{"compound": "PdAu₂In₃", "space_group": "#65", "system": "-1% biaxial strain in the (100) plane", "method": "r2SCAN", "remark": "doubtful", "electronic density of states near the Fermi level (within about 0.4 eV) [states/eV per atom]": 0.351, "strain-induced change in total energy [meV/atom]": 1.397}
{"compound": "KTl₂CrF₆", "space_group": "#225", "method": "PBE+U", "unit-cell parameter a [Å]": 8.996}
{"compound": "Mg₂ZnO₃", "space_group": "#164", "system": "-1% biaxial strain in the (11-20) plane", "method": "SCAN", "calculated direct band gap [eV]": 3.961}
{"compound": "MnFeP₂Te₆", "system": "2D slab", "method": "HSE06", "remark": "doubtful: this k-mesh is coarse for a metal", "workfunction [eV]": 5.00}
{"compound": "GdScTe₂", "space_group": "#166", "system": "+0.8% uniaxial strain along [1-100]", "method": "PBEsol", "remark": "doubtful", "electronic density of states near the Fermi level (within about 0.2 eV) [states/eV per atom]": 1.030, "spin polarisation near the Fermi level [%]": -45.48}
{"compound": "Hf₂Nb₃C₂N₃", "space_group": "#12", "method": "PET-OMat-S (machine-learned potential)", "incompressibility [GPa]": 260}
{"compound": "Y2Sc2Al3N7", "space_group": "R-3m", "method": "PBE", "unit-cell parameter a [Å]": 3.163, "cell length c [Å]": 53.88, "crystal density [g/cm^3]": 4.767, "average distance from each atom to its closest neighbor [Å]": 2.203, "min. Sc–1NN distance [Å]": 2.245, "distance from scandium to the furthest atom in its first coordination sphere [Å]": 2.250}
{"compound": "CsBa₂AsBr₂", "space_group": "#187", "method": "r2SCAN", "formation energy [eV atom⁻¹]": -1.91}
{"compound": "Si₄CGe₃", "space_group": "#38", "system": "+3% uniaxial strain along [100]", "method": "PBEsol", "electronic density of states near the Fermi level (within about 0.2 eV) [states/eV per atom]": 0.137}
{"compound": "cubic perovskite SrTiO₃", "system": "-2% biaxial strain in the (111) plane", "observed": "unstrained SrTiO3 (Pm-3m): volume = 11.85 Å³/atom (diffraction)", "method": "rigid-ion Morse (force field)", "volume per atom [Å³ per atom]": 11.7}
{"compound": "TiO₂", "space_group": "#154", "observed": "TiO2 (phase not stated): band gap = 3.03 eV (0 K)", "method": "HSE06", "calculated band-gap energy [eV]": 5.06}
{"compound": "YGa2AlN4", "space_group": "Pm", "system": "+1.6% uniaxial strain along [100], other dimensions held", "method": "PBEsol", "strain-induced change in total energy [meV/atom]": 2.311, "σ (uniaxial, tension positive) [GPa]": 3.838}
{"compound": "Ti₂N₂O", "space_group": "#36", "method": "RPBE", "effective mass of electrons [m₀]": 0.97}
{"compound": "MgB₂TiO₆", "space_group": "#148", "system": "-0.8% biaxial strain in the (11-20) plane", "method": "PBE", "calculated band-gap energy [eV]": 2.85}
{"compound": "MgAl₂S₂Se₂", "space_group": "#166", "system": "-0.8% biaxial strain in the (0001) plane", "method": "LDA", "effective mass of electrons [m₀]": 0.19}
{"compound": "Ni3Si", "space_group": "Pm-3m", "system": "+2% biaxial strain in the (001) plane", "method": "WC", "⟨vF⟩ [10⁵ m/s]": 1.742}
{"compound": "orthorhombic NiGe", "method": "PBEsol", "formation energy [eV atom⁻¹]": -0.37}
{"compound": "Ge₂SSe", "space_group": "#31", "method": "LDA", "remark": "doubtful", "effective mass of electrons [m₀]": 0.28}
{"compound": "fluorite SiO₂", "method": "PW91", "energy per atom referenced to the P41212 structure [meV/atom]": 1308}
{"compound": "In₃AlAs₄", "space_group": "#8", "system": "Cm order with 46% unlike pairs", "method": "PET-OMAD-S (machine-learned potential)", "energy relative to the Cm ordering with 42% unlike pairs [meV/atom]": -2.927}
{"compound": "CrB-type CaSi", "space_group": "#63", "system": "at 6 GPa", "method": "PET-OMat-S (machine-learned potential)", "lowest zone-centre optic mode frequency (negative when imaginary) [cm⁻¹]": 169.8}
{"compound": "Na2MoO4", "space_group": "Fd-3m", "system": "+2% biaxial strain in the (001) plane", "observed": "unstrained Na2MoO4 (Fd-3m): optical gap = 4.57 eV (absorption edge from [F(R)hv]^2 plot, UV-Vis diffuse reflectance)", "method": "HSE06@PBE", "calculated band-gap energy [eV]": 6.29}
{"compound": "Ga₃AlN₄", "space_group": "#156", "observed": "Al0.25Ga0.75N (alloy, amorphous): optical gap = 4.1 eV (film, from transmission cutoff near 300 nm, UV-visible transmission)", "method": "HSE06@PBE", "calculated band-gap energy [eV]": 3.62}
{"compound": "HfPbSi₄N₈", "space_group": "#6", "system": "on the lattice of HfGeSi4N8", "method": "PBEsol", "calculated direct band gap [eV]": 1.298}